GaCoF6 (space group #148), at 7.5 GPa / r²SCAN / net magnetic moment μ 0.50 Bohr magnetons per atom
Au3Cu (space group #221), -2% biaxial strain in the (110) plane / GGA-PBEsol / cell volume per atom 15.8 A^3/atom; vs measured: unstrained Au3Cu (Pm-3m): volume 15.58 Å³/atom (diffraction)
IrGe (space group #14) / PET-OMat-S (machine-learned potential) (remark: without LO-TO splitting) / highest Γ-point phonon frequency 274 cm⁻¹
CrAl12 (space group Im-3) / GGA-PBEsol / polycrystalline Poisson's ratio ν (Hill average) 0.239 / polycrystalline longitudinal sound velocity 7.604 km/s / polycrystalline shear wave velocity 4.454 km/s / θ_D from elastic constants 584.1 K